First-principles data

tetragonal ZrO2 (space group P42/nmc), +3% shear strain between [100] and [001] by PBEsol (remark: without LO-TO splitting) => highest optical phonon frequency at Γ 640 1/cm [expt.: unstrained ZrO2 (tetragonal, P42/nmc): highest zone-centre phonon = 648 cm⁻¹ (powder, Raman spectroscopy)]
CaAl2Se4 (space group I-4) by r2SCAN => atomic volume 27 Å^3/atom
BaGa3In (space group I4mm), on the lattice of BaGa3Al by PBEsol => lowest q = 0 optical phonon frequency ν_opt (minus sign if imaginary) 40.08 1/cm
orthorhombic HfTi2Fe3Al6 (space group Imm2) by r2SCAN => mass density 6.072 g/cm3, average nearest-neighbour interatomic distance 2.575 Å, length of lattice vector a 4.265 Å, b lattice parameter 12.79 Å, lattice constant c 6.051 Å, mean nearest-neighbour (NN) distance of iron for a coordination number of 14 2.789 Å
rhombohedral HfZr3Br8 (space group R3m) by rVV10 => ΔH_f -1.5 eV per atom
monoclinic InAl4AsPSb3 (space group Cm) by r2SCAN => atomic volume 27 Å^3/atom
hexagonal Nb2Ga (space group P-62m), on the lattice of Nb2Si by PBEsol => density of states within about 0.2 eV of the Fermi energy 0.627 states/eV per atom
BaPtGaSn2 (space group Imm2) by optB88-vdW => density of states within about 0.2 eV of the Fermi energy 0.420 states/eV per atom
hexagonal SrCo3Ga2 (space group P6/mmm) by HSE06 => magnetic moment 0.8 μB/atom
cubic KNaTa2O6 (space group Fm-3m) by B1WC => calculated electronic band gap 3.5 eV
rhombohedral Zr2CSn (space group R-3m), on the lattice of Ti2CSn by optB86b-vdW => density of states within about 0.2 eV of the Fermi energy 0.372 states/eV per atom, avg. Fermi velocity v_F 5.294 10⁵ m/s
stannite Ag2CdGeSe4 by r2SCAN (remark: doubtful: the gap is so narrow that the bands may be inverted) => conduction-band effective mass 0.05 m_0
rhombohedral Pb4S2SeTe (space group R3m) by PBEsol (remark: doubtful) => conduction-band effective mass 0.12 m_0
tetragonal V2Al (space group I4/mmm) by HSEsol => density of states within about 0.2 eV of the Fermi energy 0.484 states/eV per atom, avg. Fermi velocity v_F 4.622 10⁵ m/s
triclinic In2AlGaSe4 (space group P1), -0.8% biaxial strain in the (001) plane by PBEsol (remark: without LO-TO splitting) => highest optical phonon frequency at Γ 375 1/cm
NbTe2IBr (space group P-1) by v2-sregTM => calculated direct gap E_g,dir 0.476 eV
rhombohedral Bi2ScAlO6 (space group R3), -0.75% biaxial strain in the (0001) plane by HSE06 => calculated electronic band gap 4.1 eV
BaW2S6 (space group C2/m) by PBEsol (remark: without LO-TO splitting) => highest optical phonon frequency at Γ 417 1/cm
rhombohedral Sc2PbSnO6 (space group R3) by MACE-MPA-0 (machine-learned potential) => atomic volume 13 Å^3/atom
tetragonal BaSiN2 (space group I-42d) by LDA => average electronic part of the relative permittivity 6.229, directionally averaged long-wavelength refractive index 2.496, linear birefringence (e-ray index minus o-ray index) -0.109
hexagonal HfAuGa (space group P-6m2) by SCAN+rVV10 (remark: doubtful: it relaxed to a cell whose proportions differ from the given one's by over 8%) => ΔH_f -0.8 eV per atom
KRb3Pd2O4 (space group Cm) by r2SCAN => ΔH_f -1.1 eV per atom
TlCu2NbS4 (space group Ama2) by PBEsol => atomic volume 22 Å^3/atom
tetragonal In2GeTe (space group I-42d), -1.6% biaxial strain in the (001) plane by HISS => calculated electronic band gap 0.8 eV